Computed values

[DFT-r2SCAN] fcc erbium dihydride: mean atomic volume = 11.0 Å3/atom [measured: volume 11.20 Å³/atom (diffraction)]
[DFT-r2SCAN] rutile tantalum dioxide (space group P4₂/mnm, tetragonal), (110)-oriented surface: work function = 3.68 eV
[DFT-PBEsol] AlP on −0.5%-strained SiGe₃ (cation first, with As–Zn pairs): magnitude of ε_barrier = 2.13 %
[DFT-r2SCAN] Ta₂N₃F (space group C2/m, monoclinic): mean atomic volume = 13.8 Å3/atom
[HSE (33% exact exchange) defect energies in mass action] crystal of SnS grown at anion share 0.9 and a temperature of 600 °C, with sodium doping of 10^20.02 per cm³: log₁₀(p/cm⁻³) = 20.02, chemical-potential supersaturation = -0.00948 eV
[DFT-r2SCAN] Er₂Ru₂Sn (space group Cmmm, orthorhombic) (remark: 4f moments left out; the magnetic order is undecided): largest local moment = 0.33 μB, saturation magnetisation μ_0M_s = 0.00 T, spin polarization ratio at the Fermi energy (absolute value) = 0.0 %, lowest energy among non-FM spin configurations, referenced to FM = -3 meV per magnetic atom
[DFT-HSE06] Ca2SbI (space group R-3m): computed Eg (direct) = 2.19 eV
[RPBE] TmPtAs (space group P6₃/mmc, hexagonal), (0001)-oriented surface: RPBE molecular adsorption energy of N₂ = -0.55 eV
[DFT-r2SCAN] Th₅O₆Se₄ (space group I4/mmm, tetragonal): magnetic moment per atom = 0.00 μ_B/atom
[DFT-r2SCAN] ErCo₄B₄ (space group P4₂/nmc, tetragonal) (remark: 4f moments left out; the magnetic order is undecided): magnetic moment per atom = 0.00 μ_B/atom
[r2SCAN+rVV10] Li₂BaI₄ (space group Pnma, orthorhombic): magnetic moment per atom = 0.00 μ_B/atom
[HSE06+D3] ordered Ga₀.₅Al₀.₅N (space group R3m, rhombohedral): computed band gap Eg = 4.21 eV